DFT results

Within r2SCAN, TiGeO4 (I-4m2) (remark: without LO-TO splitting) is found to have a highest optical phonon frequency at Γ of 762 cm⁻¹.

monoclinic Ti6C3O4 (C2/m) was studied in r2SCAN+rVV10, where its highest Drude plasma frequency along any direction equals 5.00 eV and its plasma frequency spread Δω_p (max − min) equals 3.80 eV.

Within HSE06+D3, monoclinic MgSbO2Cl (P2_1/m) is found to have a computed VBM–CBM gap of 4.2 eV.

tetragonal Os2Ir3PtBe3 (I4mm) was studied in a learned potential, on a structure that the potential relaxed and DFT didn't, where its MLIP-relaxed volume (no DFT relaxation) equals 11.83 A^3/atom, its MLIP formation energy (MLIP-relaxed structure, no DFT relaxation) equals -0.397 eV per atom and its MLIP energy above competing phases (MLIP-relaxed structure, no DFT relaxation) equals 48 meV per atom.

Within rev-vdW-DF2, orthorhombic HfTiF8 (Cmmm) is found to have a computed minimum direct band gap of 2.91 eV.

Within r2SCAN, hexagonal Hf2SnB2 (P-6m2) is found to have a density of 11.34 g/cm3, an energy relative to competing phases of 9 meV per atom, a cohesive energy E_c of 6.47 eV per atom and a DOS(E_F) of 0.18 per eV per atom.

delafossite AgRhO2 was studied in r2SCAN, where its ion-clamped dielectric constant equals 10.30.

Within r2SCAN, rhombohedral ZnAl2S4 (R-3m) is found to have a cell volume per atom of 21 A^3/atom. In the lab, ZnAl2S4 (Fd-3m) shows a volume of 17.88 Å³/atom (diffraction).

Within PBEsol+U, of the electrons alone, at long wavelengths, monoclinic LiUSiO5 (Cc) is found to have an index of refraction of 1.885 and a Δn of 0.144.

Within r2SCAN, monoclinic CaAg3(CN)5 (Pm) is found to have a computed VBM–CBM gap of 2.5 eV.

hexagonal CaCdSn (P-62m) (compare: structure) was studied in PBEsol against the same structure, where its PBEsol energy above the lower-energy polymorph reported for this attempt equals 15 meV per atom.

Within r2SCAN, hexagonal Zr6ZnBi2 (P-62m) is found to have a density of 8.36 g/cm3, an energy relative to competing phases of -44 meV per atom, a cohesive energy E_c of 4.88 eV per atom and a DOS(E_F) of 0.46 per eV per atom.

tetragonal Ca7Mg5Te4O24 (P-4) was studied in r2SCAN (remark: without LO-TO splitting), where its highest optical phonon frequency at Γ equals 764 cm⁻¹.

Within r2SCAN+rVV10, rutile ZnF2 is found to have a density of 5.02 g/cm3, an energy relative to competing phases of -2557 meV per atom and a cohesive energy E_c of 3.77 eV per atom. Measurements on ZnF2 (P42/mnm) find a density of 5 g/cm³ (298 K) and a cohesive energy of 3.63 eV per atom (heats of formation).

MgInGaTe4 (I-4) was studied in r2SCAN+rVV10, where its magnetization M equals 0.0 μB per atom.

Within r2SCAN, orthorhombic Na2NiTe2 (Cmc2_1) is found to have a magnetization M of 0.0 μB per atom.

Within r2SCAN+rVV10, hexagonal LaCu2 (P6/mmm) is found to have a spin polarization of the current (negative for minority spin) of 0.0 %, a square root of the Fermi-surface average of v_F² of 6.31 10⁵ m/s, a lowest plasma frequency ω_p along any direction of 4.40 eV, an electron mean free path–resistivity product λρ_0 of 11.3 10⁻¹⁶ Ω m², a ρ_0λ along the optimal transport axis of 9.9 10⁻¹⁶ Ω m² and a ρ_0λ along the worst transport axis of 15.6 10⁻¹⁶ Ω m².

Within PBEsol, NiAs-type TiS is found to have a ξ_0 (clean limit) of 374 nm, a λ⟨ω²⟩ of 370 meV², a defect-free London length λ_L of 70 nm and an ω_log of 24.1 meV.

Y3BCF (P-3m1) was studied in r2SCAN (remark: the magnetic order is undecided), where its magnetization M equals 0.1 μB per atom.

Within r2SCAN, orthorhombic CaPdSn (Pnma) is found to have a density of 6.48 g/cm3, an energy relative to competing phases of -42 meV per atom, a cohesive energy E_c of 3.99 eV per atom and a DOS(E_F) of 0.37 per eV per atom.

Within r2SCAN+rVV10, Sb3S4Cl (C2/m) is found to have a cell volume per atom of 23 A^3/atom.

Within r2SCAN, MgZnP (P-3m1) is found to have a magnetization M of 0.0 μB per atom.

Within r2SCAN, half-Heusler LiAlSi is found to have a ΔH_f of -0.3 eV per atom.

Within r2SCAN, tetragonal TiIn3 (I4/mmm) is found to have a density of 7.75 g/cm3, an energy relative to competing phases of 90 meV per atom, a cohesive energy E_c of 3.10 eV per atom and a DOS(E_F) of 0.45 per eV per atom.

tetragonal Tl2HgSiTe4 (I-42m) was studied in r2SCAN+rVV10, where its wavenumber of the lowest optical phonon at the Γ point equals 21 cm⁻¹ and its maximum zone-center phonon frequency with LO-TO splitting equals 345 cm⁻¹.

Within r2SCAN+rVV10, trigonal SnAsBr (P-3m1) is found to have a ΔH_f of -0.3 eV per atom.

orthorhombic PtO2 (Pnma) was studied in r2SCAN, where its ΔH_f equals -0.6 eV per atom. When PtO2 (phase not stated) is measured, the formation enthalpy is -134 kJ/mol (298 K).

Within r2SCAN+rVV10, ThTe (Pm-3m) is found to have a cell volume per atom of 29 A^3/atom. In the lab, it shows a volume of 27.96 Å³/atom (diffraction).

Within r2SCAN+rVV10, Li2ZnAl (F-43m) is found to have an E_p,mid/E_p,max of the three principal plasma energies of 1.

Within HSE06, γ-Ag3SI is found to have a computed minimum direct band gap of 2.00 eV. Experimentally, Ag3SI (α, Im-3m) has an optical gap of 1.47 eV (298 K, quenched, photoacoustic spectroscopy).

Within G₀W₀@r2SCAN (with r2SCAN's spin-orbit coupling added), orthorhombic HgSiSe3 (C222_1) is found to have a computed lowest direct G₀W₀ quasiparticle gap including SOC of 2.29 eV and a computed energy difference between the lowest direct and fundamental quasiparticle gaps (G₀W₀ including spin–orbit coupling) of 0.00 eV.

Within r2SCAN, of the electrons alone, at long wavelengths, NbO2(ClO2) (Cc) is found to have a Δn of 0.561 and an index of refraction of 2.025.